Calculated properties

1. lead zinc sulfide (PbZnS2) (space group No. 187): DFT-LDA (remark: doubtful: it includes the strain energy of another functional's geometry) formation enthalpy -0.5 eV/atom
2. Ru-Ni-Zn compound Ru2Ni3Zn (space group No. 123): GGA-PBEsol (remark: doubtful) formation enthalpy 0.0 eV/atom
3. BaCa2PbSe (space group P4/mmm): GGA-PBE formation enthalpy -0.9 eV/atom
4. barium strontium tin oxide (Ba2SrSn3O9) (space group No. 65): PW91 (remark: doubtful: it includes the strain energy of another functional's geometry) formation enthalpy -2.2 eV/atom
5. MnZnPCl, sheet: GGA-PBEsol (remark: not the ground state; doubtful: it includes the strain energy of another functional's geometry) formation enthalpy -0.2 eV/atom
6. magnesium cadmium zinc oxide (MgCd2ZnO4) (space group No. 156): r2SCAN+D3(BJ) (remark: doubtful: it includes the strain energy of another functional's geometry) formation enthalpy -1.7 eV/atom
7. C49 hafnium disilicide (space group No. 63): GGA-PBEsol formation enthalpy -0.7 eV/atom
8. cubic germanium selenide: MACE-MPA-0 (machine-learned potential) (remark: doubtful: it includes the strain energy of another functional's geometry) formation enthalpy -0.2 eV/atom [experiment: GeSe (Pnma): formation enthalpy -50.3 kJ/mol (298.15 K)]
9. YTaO4 (yttrium tantalate) (space group No. 115): GGA-PBE (remark: doubtful: it includes the strain energy of another functional's geometry) formation enthalpy -3.0 eV/atom [experiment: YTaO4 (M' monoclinic, P2/c): formation enthalpy -2067 kJ/mol, or -3.571 eV/atom (powder, 298 K, oxide melt solution calorimetry with literature oxide enthalpies)]
10. SiC (silicon carbide) (space group No. 187): r²SCAN formation enthalpy 1.1 eV/atom [experiment: SiC (cubic, beta, F-43m): formation enthalpy -65.3 kJ/mol (298.15 K)]
11. Ga3Al3As5Sb (space group P3m1): SevenNet-l3i5 (machine-learned potential) formation enthalpy -0.4 eV/atom
12. Pb2GeSn (space group No. 156): revPBE formation enthalpy 0.2 eV/atom
13. AuGaSSe (space group No. 164): PBE+D3(BJ) formation enthalpy -0.1 eV/atom
14. gold gallium oxide (AuGaO2) (space group No. 156): GGA-PBE formation enthalpy -0.7 eV/atom
15. tantalum tungsten vanadium carbide (Ta3WVC5) (space group No. 44): SCAN (remark: doubtful: it includes the strain energy of another functional's geometry) formation enthalpy -0.4 eV/atom
16. Bi-Pd compound Bi2Pd (space group No. 139): PET-OMAD-S (machine-learned potential) (remark: doubtful: it includes the strain energy of another functional's geometry) formation enthalpy -0.2 eV/atom
17. gold scandium oxide (AuScO2) (space group No. 166): GGA-PBE (remark: doubtful: it includes the strain energy of another functional's geometry) formation enthalpy -2.2 eV/atom
18. magnesium cobalt sulfide (MgCo4S6) (space group No. 148): PET-OMat-S (machine-learned potential) formation enthalpy -0.5 eV/atom
19. tantalum niobium antimonide (TaNb3Sb4) (space group No. 25): GGA-PBEsol (remark: doubtful: it includes the strain energy of another functional's geometry) formation enthalpy 0.0 eV/atom
20. ZrO2 (zirconia) (space group No. 137): GGA-PBEsol formation enthalpy -3.5 eV/atom [experiment: ZrO2 (phase not stated): formation enthalpy -1097 kJ/mol (298 K)]
21. Cd2HgS2Se (space group No. 156): PBE+D3(BJ) formation enthalpy -0.5 eV/atom
22. niobium molybdenum sulfide (Nb3MoS8) (space group No. 160): DFT-LDA (remark: doubtful: it includes the strain energy of another functional's geometry) formation enthalpy -1.2 eV/atom
23. CdZnGeO4 (space group No. 74): SevenNet-0 (machine-learned potential) formation enthalpy -1.4 eV/atom
24. beta-cobalt aluminide: DFT-LDA formation enthalpy -0.7 eV/atom [experiment: formation enthalpy -110 kJ/mol (thermochemical measurement)]
25. Ge7C (space group P3m1): GGA-PBE formation enthalpy 0.3 eV/atom
26. Ge3S2Se (space group No. 164): AM05 formation enthalpy -0.3 eV/atom
27. hafnium zirconium tantalum oxide (Hf2ZrTaO8) (space group No. 25): r²SCAN (remark: doubtful: it includes the strain energy of another functional's geometry) formation enthalpy -3.5 eV/atom
28. lutetium lead oxide (Lu2Pb2O7) (space group No. 12): SevenNet-l3i5 (machine-learned potential) formation enthalpy -2.0 eV/atom
29. EuLu2Se4 (space group Pnma): PBE+U formation enthalpy -2.2 eV/atom
30. palladium platinum silicide (PdPtSi) (space group No. 189): GGA-PBEsol formation enthalpy -0.8 eV/atom
31. NaNbSeS (space group No. 187): DFT-LDA formation enthalpy -1.2 eV/atom
32. bismuth iron sulfide (BiFeS3) (space group No. 160): GGA-PBEsol formation enthalpy -0.2 eV/atom